Simulation summary

- olivine magnesium orthosilicate, geometry optimized with r2SCAN: G0W0@r2SCAN calculated band gap 8.4 eV; vs observed: band gap = 8.7 eV (forsterite, 300 K, normal-incidence specular reflectance)
- K2S in Fm-3m, on the r2SCAN+rVV10 structure: DD-r2SCANH calculated band gap 4.8 eV
- chalcopyrite cadmium germanium arsenide in I-42d: optB88-vdW calculated band gap 0.0 eV; vs observed: band gap = 0.53 eV
- B2 cesium iodide: HSE06, corrected for spin-orbit coupling calculated band gap 4.5 eV; vs observed: band gap = 6.4 eV (host lattice of activated phosphor)
- Hg3AsS4Br in P63mc, on the r2SCAN structure: QSGW with the vertex calculated band gap 2.8 eV; vs observed: optical gap = 2.43 eV (taken as an indirect gap, at room temperature, from a Tauc plot of absorption, on a single crystal)
- α-calcium silicon nitride, geometry optimized with r2SCAN: r2SCANh calculated band gap 4.7 eV; vs observed: optical gap = 4.16 eV (orthorhombic, approximate value, diffuse reflection spectrum)
- CsLu$_{7}$Se$_{11}$ in Cmce, r2SCAN+rVV10 optimized structure: DFT-HSE06 calculated band gap 2.2 eV
- perovskite neodymium scandate, geometry optimized with r2SCAN: r2SCAN+U, with Nd³⁺ and U = 5 eV calculated band gap 4.6 eV; vs observed: NdScO3 (Pnma): band gap = 5.52 eV (film, ellipsometry)